{"compound": "monoclinic Cr2Te4O11", "space_group": "P21", "method": "DFT (r2SCAN)", "incompressibility [GPa]": 59}
{"compound": "tetragonal Zn2Ni4Y", "space_group": "I4/mmm", "method": "DFT (r2SCAN)", "incompressibility [GPa]": 140}
{"compound": "orthorhombic BiCsO2", "space_group": "Pbcm", "method": "DFT (r2SCAN)", "incompressibility [GPa]": 13}
{"compound": "tetragonal dimolybdenum boride", "space_group": "I4/mcm", "method": "DFT (r2SCAN)", "incompressibility [GPa]": 305, "measured": "bulk modulus = 310 GPa (powder, XRD in a diamond anvil cell to 40 GPa)"}
{"compound": "tetragonal NbHfC2", "space_group": "P4/nmm", "method": "DFT (r2SCAN)", "incompressibility [GPa]": 276}
{"compound": "cubic InMnPd2", "space_group": "Fm-3m", "method": "DFT (r2SCAN)", "incompressibility [GPa]": 138}
{"compound": "Rb8Hg2Al5VTe16", "space_group": "P-42m", "method": "r2SCAN+rVV10", "incompressibility [GPa]": 22}
{"compound": "TlLu7Ge4O20", "space_group": "P1", "method": "DFT (r2SCAN)", "incompressibility [GPa]": 100}